At the GW (G0W0 from r2SCAN) level, the zinc aluminum zirconium nitride ZnAl2ZrN4 (Pm) shows a computed electronic band gap of 3.81 eV. According to HSEsol, the indium gallium antimonide InGa4Sb5 (I-4m2) has a computed electronic band gap of 0.48 eV. According to DD-r2SCANH+SOC, CsSrH2F (P4/mmm) has a computed electronic band gap of 5.45 eV. At the WC level, hexagonal zinc monosulfide (+4.5% shear, axes [0001] and [11-20]) shows a computed electronic band gap of 2.28 eV. Experimentally, unstrained ZnS (2H, P63mc) has a band gap of 3.91 eV (2 K, gap at Gamma). At the optB86b-vdW level, the indium scandium aluminum nitride In2Sc2AlN5 (R3m) shows a computed electronic band gap of 0.98 eV. At the HSE06 level, the copper gallium iodide CuGaI4 (I-4) (pressurized to 1 GPa) shows a computed electronic band gap of 2.92 eV. At the PBEsol level, RuNbCN (Amm2) (with the lattice vectors of RuMoCN) shows a computed electronic band gap of 0.00 eV. According to r2SCAN, the magnesium aluminum niobium oxide Mg4AlNbO8 (F-43m) has a computed electronic band gap of 4.11 eV. At the evGW0@r2SCAN level, ferroelectric lithium metatantalate (R3c) ((10-10) biaxial strain, ε = +1.6%) shows a computed electronic band gap of 5.81 eV. When unstrained LiTaO3 (R3c) is measured, the band gap is 4.7 eV. According to HSE06, B3N2P (C222) (at 3 GPa) has a computed electronic band gap of 2.39 eV. According to HSE06, Hf2RuCu (Fm-3m) (-0.8% uniaxial strain along [110]) has a computed electronic band gap of 0.00 eV. According to PBE0, the sodium lead tin chloride Na2PbSnCl6 (R3) (ε_[0001] = -3%, uniaxial) has a computed electronic band gap of 5.03 eV. At the mBEEF level, MnP-type nickel monogermanide ((010) biaxial strain, ε∥ = +1.6%, ε⊥ = 0) shows a computed electronic band gap of 0.00 eV. According to r2SCAN, intermetallic Ir2PtNiAl2 (P4mm) has a computed electronic band gap of 0.00 eV. At the HSE06 level, intermetallic TiFeCoGa (F-43m) shows a computed electronic band gap of 1.04 eV. According to RS-DDH, the scandium aluminum nitride ScAlN2 (I41/amd) has a computed electronic band gap of 1.94 eV. According to HSE12s, intermetallic Ta2Nb7 (C2/m) ((100) biaxial strain, ε = -2%) has a computed electronic band gap of 0.00 eV. At the PBEsol level, Ba2BiNbO6 (C2/m) (+0.8% uniaxial strain along [001]) shows a computed electronic band gap of 1.95 eV. Measurements on Ba2BiNbO6 (double perovskite, R-3) find a band gap of 2.8 eV (film, 300 K, UV-vis-NIR absorption). At the HSE06 level, antifluorite dimagnesium silicide ((110) biaxial strain, ε = -1.5%) shows a computed electronic band gap of 0.41 eV. In the lab, unstrained Mg2Si (cubic, Fm-3m) shows a band gap of 0.77 eV. At the RS-DDH level, Hf2Se4Br3Cl (P1) shows a computed electronic band gap of 2.67 eV. According to HISS, the zirconium cobalt silicide Zr2CoSi2 (C2/m) (ε_[010] = +1.6%, uniaxial) has a computed electronic band gap of 0.00 eV. At the HSE06 level, intermetallic LuTi2Ga4 (I4/mmm) (ε_[001] = +2.4%, uniaxial) shows a computed electronic band gap of 0.00 eV. According to rVV10, the zinc nitride ZnN6 (P21/c) has a computed electronic band gap of 3.32 eV. According to HSE06, Li2SiSSe2 (Imm2) (with the lattice vectors of Li2GeSSe2) has a computed electronic band gap of 1.35 eV. According to PBEsol, the silver manganese indium sulfide AgMnInS3 (P1) ((001) biaxial strain, ε = +1%) has a computed electronic band gap of 0.59 eV. According to r2SCAN, the gold zinc aluminum telluride AuZn2AlTe4 (I-42m) has a computed electronic band gap of 1.24 eV. At the PBEsol level, the hafnium platinum nickel germanide Hf2PtNiGe2 (R3m) (with the lattice vectors of Ti2PtNiGe2) shows a computed electronic band gap of 0.82 eV. At the DD-RSH-CAM level, AlInO2Cl2 (Pmm2) shows a computed electronic band gap of 6.60 eV. According to LDA, rock-salt columbium carbide ((110) biaxial strain, ε = +1%) has a computed electronic band gap of 0.00 eV. Experiment gives unstrained NbC (Fm-3m) a band gap of 0 eV (a metal, no gap). At the r2SCAN level, HfSn2S6 (P-31m) (on the lattice of HfTi2S6) shows a computed electronic band gap of 1.12 eV. According to HSE06, InGa3P2Sb2 (P-4m2) ((001) biaxial strain, ε = -3%) has a computed electronic band gap of 0.79 eV. At the DD-RSH-CAM level, RbK2H2F (I4/mmm) shows a computed electronic band gap of 6.96 eV.